First-principles data

formula & space group & case & experiment & theory & remark & result \\
\hline
tetragonal bismuth(III) oxybromide & - & - & - & rev-vdW-DF2 & - & conduction-band effective mass 0.40 m0 \\
TeAsBr & P3m1, No. 156 & - & - & vdW-DF-cx & - & lowest zone-centre optic mode frequency (negative when imaginary) 87.73 cm-1 \\
AgYTe2 & I-42d & - & - & TM & - & conduction-band effective mass 0.82 m0 \\
NiAs-type IrSn & - & - & volume = 19.05 Å³/atom (diffraction) & DFT (LDA) & - & V/N 19.0 Å³/atom \\
1T-niobium(IV) sulfide & P3̄m1, No. 164 & 0.5 GPa & - & HSE06+D3(BJ) & - & V/N 17.6 Å³/atom \\
Ni4CuAl3 & P4/mmm & - & - & DFT (r2SCAN) & - & volumetric mass density 6.851 g/cc; ⟨dNN⟩ 2.457 Å; unit-cell edge length a 3.987 Å; unit-cell parameter c 5.782 Å; ⟨d⟩ from the Cu site to its 12 NNs 2.588 Å \\
platinum vanadium molybdenum selenide Pt₂VMo₂Se₁₀ & P3̄m1, No. 164 & - & - & hybrid DFT (HSE06) & - & theoretical band gap 0.00 eV \\
Sr2RhCdN & P4/mmm & -1% uniaxial strain along [001] & - & PBEsol+DMFT & - & maximum PM-phase persistent d-shell moment 0.052 μB; largest equal-time local magnetic moment of any d shell 1.147 μB; effective mass enhancement 1.031 \\
SrLaNaSTe₂ & Cmcm, No. 63 & - & - & PET-OMAD-S (machine-learned potential) & - & isotropic shear modulus μ (Hill approximation) 20.21 GPa; Young's modulus E in the Hill approximation 50.97 GPa; Poisson's ratio (Hill) 0.261; vL (polycrystal) 3.543 km/s; transverse wave speed cT in a polycrystalline solid 2.015 km/s; Debye temperature from elastic constants 215.0 K \\
HfTeHI & R3m, No. 160 & applied [11̄00]–[0001] shear of +4.5% & - & r2SCAN+D3(BJ) & doubtful & conduction-band effective mass 0.53 m0 \\
Ru-Pd-Al-Sn compound Ru₃Pd₃Al₅Sn & Cmm2, No. 35 & ε_biax = +0.5% in the (001) plane & - & MACE-MPA-0 (machine-learned potential) & - & energy relative to the unstrained structure 0.630 meV atom⁻¹; direction-averaged in-plane stress σip (positive for tension) 1.386 GPa \\
1:2 ordered perovskite barium magnesium tantalum oxide & - & 6 GPa & - & HISS & - & conduction-band effective mass 0.64 m0 \\
MnGeSe₄ & P2/m, No. 10 & ferromagnetic & - & hybrid DFT (HSE06) & - & theoretical band gap 0.00 eV \\
ordered TiS₀.₅Se₁.₅ & P2/m, No. 10 & - & - & TM & doubtful: it includes the strain energy of another functional's geometry & ΔE vs. Pmm2 order -5.504 meV atom⁻¹ \\
tin vanadium fluoride SnVF₅ & Immm, No. 71 & spin polarization neglected & - & LDA+U & doubtful: it includes the strain energy of another functional's geometry & ΔE with respect to the FM-initialized state 1618 meV per V atom \\
WCoGe & Pnma & - & - & DFT (r2SCAN) & - & V/N 13.2 Å³/atom \\
C₄Br₂F₆Te & C2/c, No. 15 & 4.5 GPa & - & rVV10 & - & conduction-band effective mass 2.92 m0 \\
In₃BP₂Sb₂ & Cm, No. 8 & - & - & DFT (PBEsol) & - & ΔHf 0.15 eV per atom \\
ordered Hg₀.₈Zn₀.₂Se₀.₈Te₀.₂ & Imm2, No. 44 & - & - & DFT (PBEsol) & - & ΔHf -0.25 eV per atom \\
Mo-Co compound MoCo₅ & Cmmm, No. 65 & ε_biax = +1.5% in the (100) plane & - & DFT (r2SCAN) & - & unit-cell edge length a 3.455 Å; cell length b 11.10 Å; unit-cell parameter c 3.586 Å; volumetric mass density 9.434 g/cc; ⟨dNN⟩ 2.463 Å; minimum first-shell distance around Mo 2.490 Å \\
ordered Hf₀.₇₅Zr₀.₂₅O₂ & I4̄2m, No. 121 & ε_biax = -2% in the (001) plane & - & DFT (PBEsol) & without LO-TO splitting & highest-frequency Γ mode without LO–TO splitting 734 cm-1 \\
Co2PtCu2Al3 & Pmm2 & - & - & MS-PBEl & doubtful: it includes the strain energy of another functional's geometry & ΔHf -0.42 eV per atom \\
SrSbS4 & P-1 & +3% biaxial strain in the (001) plane, other dimensions held & - & MACE-MPA-0 (machine-learned potential) & - & energy relative to the unstrained structure 5.232 meV atom⁻¹; direction-averaged in-plane stress σip (positive for tension) 0.948 GPa \\
Mg-Zr-Cu compound Mg₂ZrCu & I4/mmm, No. 139 & - & - & PET-OMat-S (machine-learned potential) & - & ΔHf -0.07 eV per atom \\
cesium gadolinium oxide CsGdO₂ & P6₃/mmc, No. 194 & - & - & SOGGA & - & V/N 18.4 Å³/atom \\
barium titanium lead oxide BaTiPb₂O₆ & P4mm, No. 99 & - & - & SOGGA11-X & - & theoretical minimum direct band gap 4.338 eV \\
Ti-Ag-Al compound TiAg₂Al & Fm3̄m, No. 225 & constrained to the TiCu₂Al lattice & - & DFT (PBEsol) & - & c44 157.7 GPa; Poisson's ratio (Hill) 0.402 \\
manganese mercury selenide MnHg₃Se₄ & P4̄3m, No. 215 & ε_biax = +0.5% in the (111) plane & - & DFT (PBEsol) & doubtful: the differences between the cells may be largely numerical noise or rounding & orbital moment of the most magnetic element 0.012 μB \\
BaAg₂SiSe₂Te₂ & Fmm2, No. 42 & - & - & hybrid DFT (HSE06) & - & theoretical minimum direct band gap 1.464 eV \\
ordered GaP₀.₁₂₅As₀.₅Sb₀.₃₇₅ & R3m, No. 160 & - & - & WC & - & theoretical band gap 0.00 eV \\
V-Pd-Au compound VPd₄Au₃ & Fmmm, No. 69 & ε_biax = -3% in the (001) plane & - & vdW-DF2 & - & net spin moment 0.00 μB/atom \\
W-In-Sn compound W₆InSn & Pm3̄, No. 200 & - & - & DFT (r2SCAN) & - & V/N 16.7 Å³/atom \\